rock-salt CsH [Fm-3m] / B3LYP / effective isotropic shear modulus μ 6.76 GPa / Young's modulus of a randomly oriented polycrystal 16.2 GPa / Poisson's ratio (polycrystalline average) 0.199 / stiffness matrix element C11 19.4 GPa / stiffness matrix element C12 3.8 GPa / stiffness matrix element C13 3.8 GPa
hexagonal TaB<sub>2</sub> / r2SCAN / effective isotropic shear modulus μ 206 GPa / Young's modulus of a randomly oriented polycrystal 507 GPa / Poisson's ratio (polycrystalline average) 0.234 / stiffness matrix element C11 624 GPa / stiffness matrix element C12 147 GPa / stiffness matrix element C13 218 GPa [expt.: shear modulus 228 GPa (powder), Young's modulus 551 GPa (powder)]
BaB<sub>6</sub> [Pm-3m] / optB88-vdW / effective isotropic shear modulus μ 132 GPa / Young's modulus of a randomly oriented polycrystal 305 GPa / Poisson's ratio (polycrystalline average) 0.155 / stiffness matrix element C11 385 GPa / stiffness matrix element C12 28.4 GPa / stiffness matrix element C13 28.4 GPa [expt.: Young's modulus 385 GPa (CaB6 type)]
B1 CaTe / vdW-DF3-opt2 / effective isotropic shear modulus μ 26.2 GPa / Young's modulus of a randomly oriented polycrystal 64.6 GPa / Poisson's ratio (polycrystalline average) 0.232 / stiffness matrix element C11 95.0 GPa / stiffness matrix element C12 12.8 GPa / stiffness matrix element C13 12.8 GPa
LaB6 [Pm-3m] / PBEsol / effective isotropic shear modulus μ 134 GPa / Young's modulus of a randomly oriented polycrystal 322 GPa / Poisson's ratio (polycrystalline average) 0.204 / stiffness matrix element C11 489 GPa / stiffness matrix element C12 27.0 GPa / stiffness matrix element C13 27.0 GPa [expt.: Young's modulus 479 GPa (298 K), Poisson's ratio 0.2, C11 474 GPa (single crystal, 200 K, ultrasonic), C12 18 GPa (single crystal, 200 K, ultrasonic)]
A15 Cr<sub>3</sub>Si / optB86b-vdW / effective isotropic shear modulus μ 158 GPa / Young's modulus of a randomly oriented polycrystal 393 GPa / Poisson's ratio (polycrystalline average) 0.245 / stiffness matrix element C11 497 GPa / stiffness matrix element C12 136 GPa / stiffness matrix element C13 136 GPa [expt.: shear modulus 137 GPa, Young's modulus 350 GPa, Poisson's ratio 0.286, C11 415.5 GPa (single crystal, ultrasonic wave speeds), C12 98.7 GPa]
MnAl2O4 spinel [Fd-3m] / revTPSS / effective isotropic shear modulus μ 72.2 GPa / Young's modulus of a randomly oriented polycrystal 192 GPa / Poisson's ratio (polycrystalline average) 0.331 / stiffness matrix element C11 261 GPa / stiffness matrix element C12 154 GPa / stiffness matrix element C13 154 GPa [expt.: shear modulus 88.7 GPa (single crystal, Brillouin scattering), C11 271.3 GPa (single crystal, Brillouin scattering), C12 164.8 GPa (single crystal, Brillouin scattering)]
ilmenite FeTiO3 [R-3] / LAK / effective isotropic shear modulus μ 74.8 GPa / Young's modulus of a randomly oriented polycrystal 199 GPa / Poisson's ratio (polycrystalline average) 0.331 / stiffness matrix element C11 345 GPa / stiffness matrix element C12 151 GPa / stiffness matrix element C13 133 GPa
L12 AlZr<sub>3</sub> / PBEsol / effective isotropic shear modulus μ 58.8 GPa / Young's modulus of a randomly oriented polycrystal 149 GPa / Poisson's ratio (polycrystalline average) 0.268 / stiffness matrix element C11 157 GPa / stiffness matrix element C12 81.8 GPa / stiffness matrix element C13 81.8 GPa [expt.: Young's modulus 135 GPa (L1_2)]
wurtzite CdS [P6<sub>3</sub>mc] / optB88-vdW / effective isotropic shear modulus μ 15.4 GPa / Young's modulus of a randomly oriented polycrystal 42.2 GPa / Poisson's ratio (polycrystalline average) 0.375 / stiffness matrix element C11 77.7 GPa / stiffness matrix element C12 48.5 GPa / stiffness matrix element C13 41.3 GPa [expt.: shear modulus 15 GPa, Young's modulus 41 GPa (polycrystal, 298 K), Poisson's ratio 0.38, C11 84.31 GPa (B4 (α-ZnS type), 300 K), C12 52.1 GPa (hexagonal (6mm), single crystal), C13 46.2 GPa (hexagonal, single crystal)]
rock-salt LaS / LAK / effective isotropic shear modulus μ 38.3 GPa / Young's modulus of a randomly oriented polycrystal 98.9 GPa / Poisson's ratio (polycrystalline average) 0.290 / stiffness matrix element C11 180 GPa / stiffness matrix element C12 27.3 GPa / stiffness matrix element C13 27.3 GPa
hcp Tm [P63/mmc] / revPBE+D3 / effective isotropic shear modulus μ 33.3 GPa / Young's modulus of a randomly oriented polycrystal 80.9 GPa / Poisson's ratio (polycrystalline average) 0.213 / stiffness matrix element C11 92.1 GPa / stiffness matrix element C12 27.3 GPa / stiffness matrix element C13 21.7 GPa [expt.: shear modulus 30.4 GPa (hcp, 300 K), Young's modulus 74 GPa (CRC handbook value), Poisson's ratio 0.213 (hcp, 300 K), C11 92.5 GPa (ultrasonic velocities at room temperature), C12 33.5 GPa (ultrasonic velocities at room temperature)]
brownmillerite-type Co<sub>2</sub>Sr<sub>2</sub>O<sub>5</sub> [Ima2] / LDA / effective isotropic shear modulus μ 44.0 GPa / Young's modulus of a randomly oriented polycrystal 118 GPa / Poisson's ratio (polycrystalline average) 0.346 / stiffness matrix element C11 134 GPa / stiffness matrix element C12 117 GPa / stiffness matrix element C13 104 GPa
malayaite (SnCaSiO<sub>5</sub>) / BEEF-vdW / effective isotropic shear modulus μ 46.0 GPa / Young's modulus of a randomly oriented polycrystal 121 GPa / Poisson's ratio (polycrystalline average) 0.314 / stiffness matrix element C11 154 GPa / stiffness matrix element C12 64.9 GPa / stiffness matrix element C13 53.8 GPa
O'3-NaNiO2 [C2/m] / PBEsol / effective isotropic shear modulus μ 69.3 GPa / Young's modulus of a randomly oriented polycrystal 175 GPa / Poisson's ratio (polycrystalline average) 0.263 / stiffness matrix element C11 182 GPa / stiffness matrix element C12 90.0 GPa / stiffness matrix element C13 64.0 GPa
CuMnO2 [C2/m] / vdW-DF-cx / effective isotropic shear modulus μ 40.1 GPa / Young's modulus of a randomly oriented polycrystal 108 GPa / Poisson's ratio (polycrystalline average) 0.349 / stiffness matrix element C11 116 GPa / stiffness matrix element C12 56.6 GPa / stiffness matrix element C13 88.6 GPa